Computed values

Crystal	Symmetry	Case	Theory	Atomic volume [Å3/atom]	lab value
BaAgP	P63/mmc	-	PET-OMat-S (machine-learned potential)	27	volume = 25.76 Å³/atom (diffraction)
monoclinic Ag2 S4 Si1 Zn1	Pc, no. 7	+0.5% axial strain in the [001] direction	DFT-PBEsol	20	-
gamma-iron disilicide	-	-	PET-OMat-S (machine-learned potential)	13	FeSi2 (P4/mmm): volume = 12.47 Å³/atom (diffraction)
rhombohedral Ag1 Au1 O2	R-3m, no. 166	-	DFT (LDA)	15	-
Na6GeSO8	I41/amd	-	DFT-r2SCAN	15	-
hexagonal Ag1 Al1 Sr1	P-62m, no. 189	-	PET-MAD-S 1.6 (machine-learned potential)	25	-
rock-salt yttrium mononitride	Fm-3m, no. 225	+1.5% axial strain in the [001] direction	DFT-HSE06	15	unstrained YN (Fm-3m): volume = 14.50 Å³/atom (diffraction)
triclinic Mg3 Sn3 Ta1 Zn3 Zr2	P-1, no. 2	ordering with P-1 symmetry, 56% of pairs unlike	PET-OMAD-S (machine-learned potential)	19	-